DFT results

* intermetallic LaScNi2Al2 [P-3m1]: GGA-PBEsol cell volume per atom 18.3 Å3/atom
* intermetallic La2Co3Ni [R-3m]: GGA-PBEsol cell volume per atom 15.4 Å3/atom
* BaTiP2S8 [P-3], +1.5% biaxial strain in the (0001) plane: r²SCAN cell volume per atom 22.6 Å3/atom
* corundum vanadium(III) oxide, +1% biaxial strain in the (11-20) plane: r²SCAN (remark: doubtful) cell volume per atom 10.1 Å3/atom [measured: unstrained V2O3 (R-3c): volume = 9.88 Å³/atom (diffraction)]
* manganese aluminum silicide MnAl2Si [P63/mmc]: WC cell volume per atom 13.7 Å3/atom
* HfPtZn [P-62m]: PET-OMat-S (machine-learned potential) cell volume per atom 17.3 Å3/atom
* gurimite (barium orthovanadate), at 8 GPa: GGA-PBEsol cell volume per atom 14.2 Å3/atom [measured: Ba3V2O8 (R-3m) at ambient pressure: volume = 15.88 Å³/atom (diffraction)]
* BaCa [Cmmm]: r²SCAN cell volume per atom 52.9 Å3/atom